alpha-magnesium sulphate by r2SCAN meta-GGA → S quadrupolar coupling constant C_Q (absolute value) 1.54 MHz, highest nuclear quadrupole resonance frequency of sulfur 0.848 MHz [measured: quadrupole coupling 2.14 MHz (for S, for ³³S, by solid-state NMR)]
PdMgSc2 (P4/mmm) by r2SCAN meta-GGA → Mg quadrupolar coupling constant C_Q (absolute value) 4.48 MHz, highest nuclear quadrupole resonance frequency of magnesium 1.34 MHz, principal component of the electric field gradient at the palladium site 6.12 ×10²¹ V/m², η of the EFG at Pd 0.00, Pd quadrupolar coupling constant C_Q (absolute value) 97.6 MHz, highest nuclear quadrupole resonance frequency of palladium 29.3 MHz
thulium nickel borocarbide (TmNi2B2C) (I4/mmm) by r2SCAN meta-GGA → B quadrupolar coupling constant C_Q (absolute value) 1.30 MHz, highest nuclear quadrupole resonance frequency of boron 0.649 MHz, principal component of the electric field gradient at the carbon site -1.75 ×10²¹ V/m², η of the EFG at C 0.00
Cr2HgBaO8 (R-3) by r2SCAN meta-GGA → Cr quadrupolar coupling constant C_Q (absolute value) 7.67 MHz, highest nuclear quadrupole resonance frequency of chromium 3.84 MHz
ScAg3Sb3Se8 (R-3m) by r2SCAN meta-GGA → Sb quadrupolar coupling constant C_Q (absolute value) 36.7 MHz, highest nuclear quadrupole resonance frequency of antimony 10.9 MHz
Bi2VTi8 (C2/m) by r2SCAN meta-GGA → Bi quadrupolar coupling constant C_Q (absolute value) 122 MHz, highest nuclear quadrupole resonance frequency of bismuth 19.3 MHz
AuCu2Mg (Pmmn) by r2SCAN meta-GGA → Cu quadrupolar coupling constant C_Q (absolute value) 5.08 MHz, highest nuclear quadrupole resonance frequency of copper 2.86 MHz
TaK3Po3Se (R3m) by r2SCAN+rVV10 → Ta quadrupolar coupling constant C_Q (absolute value) 308 MHz, highest nuclear quadrupole resonance frequency of tantalum 65.9 MHz, principal component of the electric field gradient at the polonium site 12.7 ×10²¹ V/m², η of the EFG at Po 0.83, principal component of the electric field gradient at the selenium site -2.39 ×10²¹ V/m², η of the EFG at Se 0.00
BiInPd2 (P4/mmm) by r2SCAN meta-GGA → In quadrupolar coupling constant C_Q (absolute value) 110 MHz, highest nuclear quadrupole resonance frequency of indium 18.3 MHz, principal component of the electric field gradient at the bismuth site 1.17 ×10²¹ V/m², η of the EFG at Bi 0.00, Bi quadrupolar coupling constant C_Q (absolute value) 11.9 MHz, highest nuclear quadrupole resonance frequency of bismuth 1.99 MHz
AlFeNb (P-62m) by r2SCAN meta-GGA → Al quadrupolar coupling constant C_Q (absolute value) 5.54 MHz, highest nuclear quadrupole resonance frequency of aluminum 1.60 MHz
cubic Mn3B7O13Br by r2SCAN+U → Br quadrupolar coupling constant C_Q (absolute value) 0.386 MHz, highest nuclear quadrupole resonance frequency of bromine 0.193 MHz
lithium ethanethiolate (C2H5LiS) (P21/c) by r2SCAN+rVV10 → S quadrupolar coupling constant C_Q (absolute value) 38.1 MHz, highest nuclear quadrupole resonance frequency of sulfur 21.2 MHz
Pt5Pd2Ni2 (C2/m) by r2SCAN meta-GGA → Pd quadrupolar coupling constant C_Q (absolute value) 17.3 MHz, highest nuclear quadrupole resonance frequency of palladium 5.03 MHz
GaRu2Sc3 (P4/mmm) by r2SCAN meta-GGA → Ga quadrupolar coupling constant C_Q (absolute value) 11.7 MHz, highest nuclear quadrupole resonance frequency of gallium 5.83 MHz
Cr4V3Nb (P4/mmm) by r2SCAN meta-GGA → Cr quadrupolar coupling constant C_Q (absolute value) 2.52 MHz, highest nuclear quadrupole resonance frequency of chromium 1.28 MHz
C8H24F6N2Tc (R-3) by r2SCAN+rVV10 → Tc quadrupolar coupling constant C_Q (absolute value) 0.335 MHz, highest nuclear quadrupole resonance frequency of technetium 0.056 MHz, principal component of the electric field gradient at the fluorine site 10.1 ×10²¹ V/m², η of the EFG at F 0.01